First-principles data

compound & symmetry & case & functional & V/N [Å³ per atom] & experiment \\
\hline
Sc$_2$InAl$_2$N$_5$ & Imm2, no. 44 & Imm2 ordering, 37% unlike pairs & PET-OMat-S (machine-learned potential) & 10.6 & - \\
indium sulfide & R$\bar{3}$c, no. 167 & (11$\bar{2}$0)-plane biaxial strain: -1.5% & DFT (PBEsol) & 21.5 & unstrained In2S3 (R-3c): volume 21.83 Å³/atom (diffraction) \\
Al$_2$Cu & P$\bar{3}$m1, no. 164 & (0001)-plane biaxial strain: -1% & r2SCAN meta-GGA & 14.0 & unstrained Al2Cu (I4/mcm): volume 14.96 Å³/atom (diffraction) \\
B2 LaMg & - & - & PET-OMAD-S (machine-learned potential) & 30.0 & volume 31.05 Å³/atom (diffraction) \\